HSE06, on the structure from r²SCANh, of the electrons alone, at long wavelengths predicts that BaMo<sub>3</sub>O<sub>10</sub> (barium trimolybdate) (space group P2<sub>1</sub>/c, #14) has a refractive index n (HSE06) of 2.021 and a Δn (HSE06) of 0.215.
HSE06, on the structure from r²SCAN+rVV10, of the electrons alone, at long wavelengths predicts that AgReO4 (space group I41/a) has a refractive index n (HSE06) of 2.016 and a Δn (HSE06) of 0.003.
Experimentally, KReO4 (I41/a) has a refractive index of 1.643 (tetragonal, at 589 nm). HSE06, on the structure from r²SCAN, of the electrons alone, at long wavelengths gives KReO<sub>4</sub> (potassium tetraoxorhenate(VII)) (space group I4<sub>1</sub>/a, #88) a refractive index n (HSE06) of 1.610 and a Δn (HSE06) of 0.037.
HSE06, on the structure from r²SCANh, of the electrons alone, at long wavelengths gives Na2Ti3O7 (space group P21/m) a refractive index n (HSE06) of 1.956 and a Δn (HSE06) of 0.223.
HSE06, on the structure from r²SCAN+U, of the electrons alone, at long wavelengths gives Fe<sub>3</sub>CrV<sub>4</sub>O<sub>16</sub> (space group P2/m, #10) a refractive index n (HSE06) of 2.170 and a Δn (HSE06) of 0.060.
HSE06, on the structure from r²SCAN, of the electrons alone, at long wavelengths gives CsK<sub>2</sub>Ho(PO<sub>4</sub>)<sub>2</sub> (space group P-3m1, #164) a refractive index n (HSE06) of 1.617 and a Δn (HSE06) of 0.017.
HSE06, on the structure from r²SCANh, of the electrons alone, at long wavelengths predicts that HgTeO<sub>3</sub> (mercuric tellurite) (space group P-1, #2) has a refractive index n (HSE06) of 2.086 and a Δn (HSE06) of 0.054.
Experimentally, SmScO3 (Pnma) has a refractive index of 2.07 (film, ellipsometry at 400 nm). HSE06, on the structure from r²SCAN, of the electrons alone, at long wavelengths gives orthorhombic perovskite samarium scandium oxide a refractive index n (HSE06) of 2.046 and a Δn (HSE06) of 0.050.